an elpasolite K2NaCrF6(110) slab (8.8 Å film) was studied in GGA-PBEsol, where its highest spin magnetic moment among all atomic sites equals 2.488 Bohr magnetons. K5CoSeO2 (P4/mmm) was studied in GAM, where its highest spin magnetic moment among all atomic sites equals 1.916 Bohr magnetons. Within HSE12, UScS3 (Cmcm) is found to have a highest spin magnetic moment among all atomic sites of 2.381 Bohr magnetons. lanthanum manganese gallium sulfide (La3MnGaS7) (P6_3) was studied in LDA+U (remark: not the ground state), where its highest spin magnetic moment among all atomic sites equals 4.426 Bohr magnetons. barium vanadium oxide (Ba2V3O9) (P2_1) was studied in r2SCAN-L, where its highest spin magnetic moment among all atomic sites equals 0.939 Bohr magnetons. In experiments on CaMn2Bi2 (P-3m1), the ordered moment is 3.85 μB (trigonal CaAl2Si2-type, for Mn, neutron diffraction). CaMn2Bi2 intermetallic (P-3m1) was studied in TM, where its highest spin magnetic moment among all atomic sites equals 4.092 Bohr magnetons. Within HISS, the (100) surface of EuHBr (P4/nmm) (6.1 Å film) is found to have a highest spin magnetic moment among all atomic sites of 6.854 Bohr magnetons. Within HSE, TiVO4 (Pmma) is found to have a highest spin magnetic moment among all atomic sites of 0.868 Bohr magnetons. Within GGA-PBEsol, the (11-20) surface of CrN2 (P-6m2) (8.0 Å film) is found to have a highest spin magnetic moment among all atomic sites of 1.786 Bohr magnetons. chromium titanium vanadium selenide (CrTiVSe4) (P1) was studied in HSE (remark: doubtful), where its highest spin magnetic moment among all atomic sites equals 3.193 Bohr magnetons. manganese beryllium selenide (MnBeSe2) (P-4m2) was studied in HSE, where its highest spin magnetic moment among all atomic sites equals 4.496 Bohr magnetons. Within BEEF-vdW, RaSrNiWO6 (F-43m) (remark: not the ground state) is found to have a highest spin magnetic moment among all atomic sites of 1.609 Bohr magnetons. The (010) facet of CoCu7 intermetallic (P2_1/m) (3.7 Å film) was studied in HSEsol (remark: doubtful: the result may have an error that comes from the set-up or the analysis), where its highest spin magnetic moment among all atomic sites equals 2.180 Bohr magnetons. Within HSE, barium uranium manganese oxide (Ba2UMnO6) (Fm-3m) is found to have a highest spin magnetic moment among all atomic sites of 4.444 Bohr magnetons. Ba4Pd8SbS15 (Cm) was studied in optB86b-vdW, where its highest spin magnetic moment among all atomic sites equals 0.242 Bohr magnetons. Within GGA-PBEsol, a double perovskite Ca2FeReO6(010) slab (8.3 Å film) (remark: doubtful: differences from other cells or methods may come from unequal k-meshes, smearings or other settings) is found to have a highest spin magnetic moment among all atomic sites of 3.139 Bohr magnetons. sodium manganese tin selenide (Na2MnSnSe4) (I-4) was studied in r²SCAN, where its highest spin magnetic moment among all atomic sites equals 4.362 Bohr magnetons. The neutral V_H defect (site 3 of 4) in AgCN4H4 (P-1) (40-atom cell) was studied in B3PW91 (remark: doubtful: differences from other cells or methods may come from unequal k-meshes, smearings or other settings), where its highest spin magnetic moment among all atomic sites equals 0.419 Bohr magnetons. The Mo_Hg defect in mercuric telluride (P3_221) (1 in 12) was studied in SOGGA, where its highest spin magnetic moment among all atomic sites equals 1.486 Bohr magnetons. potassium rhenium hydride (K3ReH6) (Fm-3m) was studied in TASK, where its highest spin magnetic moment among all atomic sites equals 2.047 Bohr magnetons. Within HSEsol, holmium orthoarsenate (I4_1/amd) is found to have a highest spin magnetic moment among all atomic sites of 3.953 Bohr magnetons. MnHfF6 (Fm-3m) was studied in r2SCAN+rVV10, where its highest spin magnetic moment among all atomic sites equals 4.442 Bohr magnetons. Within r²SCAN, the Bi_Sn defect in magnesium hexafluorostannate (R-3) (1 in 4) (remark: doubtful: differences from other cells or methods may come from unequal k-meshes, smearings or other settings) is found to have a highest spin magnetic moment among all atomic sites of 0.197 Bohr magnetons. Within HSE, a (110) surface slab of indium manganese iodide (InMnI3) (about 8 Å thick (on the ordered crystal's own axes), with Cl for the outermost I) (remark: doubtful: the result may have an error that comes from the set-up or the analysis) is found to have a highest spin magnetic moment among all atomic sites of 4.354 Bohr magnetons.